At the DFT (r2SCAN) level, Sr₄AlTaO₈ [Cmmm] shows a ΔHf of -3.27 eV atom⁻¹.
According to DFT (r2SCAN), Y₃Mg₃CuAuAl [P-6] has a 3p orbital population per Al atom (occupied states) of 2.9 and an occupied Al 3p band center relative to the Fermi level of -1.59 eV.
At the hybrid DFT (HSE06) level, Ca₂ZnWN₄ [Pmn2₁] shows a calculated bandgap energy of 3.39 eV.
At the DFT (r2SCAN) level, Fe2Pd [Fd-3m] shows an interband part of Im ε(ω) at a photon energy of 3 eV of 21 and an interband part of Im ε(ω) at a photon energy of 5 eV of 6.3.
At the DFT (r2SCAN) level, RhCu [R-3m] shows a minimum Rh–Cu interatomic distance of 2.61 Å.
According to r2SCAN+rVV10, LiAgHgI₄ [I-4] has a Pugh's ductility index (B/G) of 3.04, a longitudinal speed of sound of 2.12 km s⁻¹, a transverse wave speed cT of 1.01 km s⁻¹, a mean sound velocity vm of 1.14 km s⁻¹, a T_Debye of 103 K and a minimum lattice contribution to the thermal conductivity of 0.21 W m-1 K-1.
According to DFT (r2SCAN), SrFeRhGe₂ [I-4m2] has a volume dependence of the magnetic moment, ∂ln m/∂ln V of 0.42 and a B of 76.4 GPa.
At the DFT (r2SCAN) level, Ta6Nb5Sb [Immm] shows a wavelength of the reflectance dip of 430 nm and a reflectance at the dip of 48 %.
According to DFT (r2SCAN), Mg₂InGa₆ [Immm] has a wavelength of the reflectance dip of 600 nm and a reflectance at the dip of 69 %.
According to DFT (r2SCAN), monoclinic thallium thiogallate has an electronic band gap at the r2SCAN level without SOC of 1.95 eV. Experiment gives it a band gap of 2.55 eV (monoclinic layered, 10 K).
At the r2SCAN+rVV10 shifted to the HSE06 gap level, VSe3 [P21/m] shows a refractive index at 589 nm for light polarized nearly perpendicular to the ab plane of 3.63, a 589 nm refractive index along an indicatrix axis inclined at 13° to b of 4.30 and a n (λ = 589 nm, E at 15° to a) of 4.83.
At the DFT (r2SCAN) level, MnCoGe [P4/nmm] shows a minimum Co–Ge interatomic distance of 2.36 Å and a minimum Mn–Ge interatomic distance of 2.60 Å.
At the r2SCAN+rVV10 level, Tl₃(SeH)₄ [P-1] shows a ρλ along the worst axis of 860 ×10⁻¹⁶ Ω m².
According to DFT (r2SCAN), CaNbVIr₂ [I-4m2] has a ρλ along the worst axis of 20.2 ×10⁻¹⁶ Ω m² and a degree of spin polarization of the current of 10 %.
At the DFT (r2SCAN) level, CoRh₄Pt [P4/mmm] shows a minimum Co–Rh interatomic distance of 2.59 Å, a distance between nearest rhodium atoms of 2.69 Å and a distance between nearest platinum atoms of 2.70 Å.
According to DFT (r2SCAN), Sc₈As₃Te₄S [R-3m] has a 5s orbital population per Te atom (occupied states) of 1.7, an occupied Te 5s band center relative to the Fermi level of -12.39 eV, a 5p orbital population per Te atom (occupied states) of 4.7, an occupied Te 5p band center relative to the Fermi level of -3.99 eV, a 3p orbital population per S atom (occupied states) of 4.8 and an occupied S 3p band center relative to the Fermi level of -5.54 eV.